First-principles data

Crystal  Symmetry  System  lab value  Method  Remark  V/N [Å³ per atom]
Al3Fe4Ge  Im-3m  -  -  r2SCAN  -  11.5
LaIr2Al3  P6/mmm  -  -  MACE-MPA-0 (machine-learned potential)  -  18.4
Na2Cs2OAt2  I4/mmm  -  -  SG4  -  36.7
Y2SiMoO8  I-4  +1.2% biaxial strain parallel to (001)  -  r2SCAN  -  11.8
MoW2TiS2Se6  Pmm2  -  -  r²SCAN+D3(BJ)  -  20.1
CrB-type ZrSi  -  -  volume = 17.49 Å³/atom (diffraction)  WC  -  17.4
SeS2  P1  -  -  rVV10  doubtful: it relaxed to a cell whose proportions differ from the given one's by over 8%  27.1
wolframite TaInO4  -  uniaxial [010] strain of -1%  unstrained TaInO4 (P2/c): volume = 11.98 Å³/atom (diffraction)  PET-MAD-S 1.6 (machine-learned potential)  -  12.0
MgCu2Cl4  P-42m  -  -  r²SCAN+D3(BJ)  -  21.5
AlY2InN4  I-4  -  -  revTPSS  -  15.4
CoSi  P21/c  -  -  r2SCAN  -  10.5
HgBeS2  I-42d  -  -  r2SCAN  -  19.3
Sb2S2Se  R-3m  external pressure of 1 GPa  -  HSE06+D3  -  24.5
ordered W0.75Mo1.25Ta  Imm2  -  -  HISS  -  16.2
rutile GeO2  P42/mnm  uniaxial [001] strain of +0.8%  unstrained GeO2 (P42/mnm): volume = 9.26 Å³/atom (diffraction)  SevenNet-l3i5 (machine-learned potential)  -  9.7
GaZn2Nb  P4/mmm  -  -  HSE06  -  15.2
Co7Ti  Fm-3m  -  -  BLYP  doubtful  11.8
Y2ZrAs3  I4/mmm  -  -  MACE-MPA-0 (machine-learned potential)  -  23.1
Ta2Nb2Pt  Cm  +1.2% uniaxial strain along [010]  -  SevenNet-l3i5 (machine-learned potential)  -  18.1
MgZnS2  P3m1  +3% uniaxial strain along [1-100]  -  r2SCAN  -  21.4
Mo2CrSi  Ama2  -  -  HSE12s+SOC  -  13.2
AgAuCl6  R-3  -  -  PBEsol  -  23.8
Al4CdAs4S  R3m  +1% biaxial strain parallel to (10-10)  -  PBEsol  -  23.4
Cd4Se3O  P-43m  -  -  PET-OMat-S (machine-learned potential)  -  26.1
Mg3BN3  P4/mmm  -1% biaxial strain parallel to (001)  unstrained Mg3BN3 (P63/mmc): volume = 12.46 Å³/atom (diffraction)  LDA  -  10.3
GaAgPtPd  I4/mmm  +1% biaxial strain parallel to (001)  -  r2SCAN  -  15.4
InHf2N  P63/mmc  -  -  PBEsol  -  16.4
Ni2PtCoFe2  P4mm  -0.8% biaxial strain parallel to (110)  -  PET-OMat-S (machine-learned potential)  -  12.0
YLiS2  I41/amd  +0.8% biaxial strain parallel to (001)  -  SevenNet-l3i5 (machine-learned potential)  -  21.0
ZrLi2F6  P-31m  -  volume = 11.12 Å³/atom (diffraction)  TM  -  10.8
GaY2Si  Pm  -  -  PET-OMat-S (machine-learned potential)  -  22.9
10H-SiC  P3m1  -0.5% biaxial strain parallel to (10-10)  unstrained SiC (P3m1): volume = 10.34 Å³/atom (diffraction)  PBEsol  -  10.2